DFT results

1. Sn₂Si₃C₄Ge (space group R3m): r2SCAN+SOC volume 14 Å³ per atom
2. BaHfAs₂O₈ (space group C2/m): LDA (remark: doubtful) hole mass (harmonic mean over directions) 3.506 m_e
3. FeCo₄ (space group R3̄m): PBEsol bulk modulus 227 GPa
4. Ag₂CuAl (space group P2/m): PET-OMat-S (machine-learned potential) (remark: without LO-TO splitting) top optical phonon 255 cm⁻¹
5. LuH₂S₂Cl (space group P2₁/m): HSE06 density 4.068 g/cm³, mean distance to the nearest neighbour 1.801 Å, lattice constant a 7.668 Å, lattice constant b 3.794 Å, lattice constant c 7.972 Å, β of the conventional cell 103.2 °
6. Sc₃PtZn₂ (space group P3̄m1): PET-OMat-S (machine-learned potential) (remark: without LO-TO splitting) top optical phonon 236 cm⁻¹
7. PtSiGe (space group Pmn2₁): OFR2 density of states within about 0.2 eV of the Fermi level 0.363 states/eV per atom
8. BeCuGaTe₃ (space group Cm): LDA calculated smallest direct gap 0.547 eV
9. Fe₃O₄ (space group Fd3̄m), at 5 GPa: r2SCAN (remark: doubtful) volume 11 Å³ per atom [expt.: Fe3O4 (Fd-3m) at ambient pressure: volume 10.58 Å³/atom (diffraction)]
10. Ca₂CN₂Cl₂ (space group C2/m): r2SCAN mean electron mass 1.35 electron masses
11. SrNbO₃ (space group R3̄c): TPSS energy of formation -2.9 eV per atom
12. Ta₂W₄Ti (space group R3̄m): PBEsol volume 16 Å³ per atom
13. SrIn2O4 (space group C2): DD-RSH-CAM calculated smallest direct gap 4.044 eV [expt.: SrIn2O4 (tunnel structure, Pnma): band gap 3.6 eV]
14. YScV2O8 (space group I-4m2): DD-r2SCANH calculated band gap 5.0 eV
15. Zn₅SSe₃Te (space group Imm2): PET-OMat-S (machine-learned potential) lowest optical phonon at the zone centre (negative if imaginary) 45.32 cm⁻¹, mean lattice thermal conductivity at 300 K 8.037 W/(m K), mean lattice thermal conductivity at 300 K with a single isotope of each element 8.277 W/(m K)
16. MgTiIrAl (space group F-43m): LDA energy of formation -0.7 eV per atom
17. BaPtZn (space group P6₃/mmc), +1% [112̄0] uniaxial strain: r2SCAN calculated band gap 0.0 eV
18. Li5Ga4 (space group P-3m1): AM05 density of states within about 0.2 eV of the Fermi level 0.135 states/eV per atom
19. Cu₂GeS₃ (space group Cmc2₁): HSE06 (remark: doubtful: it includes the strain energy of another functional's geometry) energy of formation -0.4 eV per atom [expt.: Cu2GeS3 (Cc): formation enthalpy -0.3691 eV/atom (298 K, EMF with Cu4RbCl3I2 solid electrolyte)]
20. KInS2 (space group R-3m): HSE06 calculated band gap 3.0 eV
21. CaCd₂ZnTe₄ (space group R3m): rVV10+U hole mass (harmonic mean over directions) 0.352 m_e
22. Hg3SbAs2P3 (space group P31m): r2SCAN+D3(BJ) volume 26 Å³ per atom
23. WPt (space group Pmma): HISS+SOC calculated band gap 0.0 eV
24. MnCo₂Al₃ (space group P4/mmm): r2SCAN (remark: doubtful) energy of formation -0.5 eV per atom
25. GeSn₆C (space group P3m1), biaxially strained by +2.4% in the (0001) plane, cell otherwise fixed: PBEsol calculated band gap 0.0 eV
26. MgSnSe₂ (space group R3̄m): r2SCAN energy of formation -0.9 eV per atom
27. HfRuFeAl (space group F4̄3m): r2SCAN energy of formation -0.5 eV per atom
28. TaPtZn₂ (space group P4mm): PBEsol density of states within about 0.2 eV of the Fermi level 0.324 states/eV per atom, mean Fermi velocity 5.340 10⁵ m/s, shear modulus (Hill average) 76.69 GPa, Young's modulus (Hill average) 199.4 GPa, elastic constant C11 294.4 GPa, elastic constant C12 93.56 GPa
29. Ti₃Ru₄Pt (space group Pmmm): PBEsol (remark: without LO-TO splitting) top optical phonon 286 cm⁻¹
30. brownmillerite-type Sr₂In₂O₅, -1.6% [100] uniaxial strain: PBEsol lowest optical phonon at the zone centre (negative if imaginary) 82.79 cm⁻¹
31. Zn₂Cd₃SSe₄ (space group Imm2): r2SCAN mean electron mass 0.12 electron masses
32. ScMoN3 (space group Ama2), +1.5% biaxial strain in the (100) plane: r2SCAN energy relative to the unstrained cell 3.313 meV/atom, mean in-plane stress, positive in tension 2.571 GPa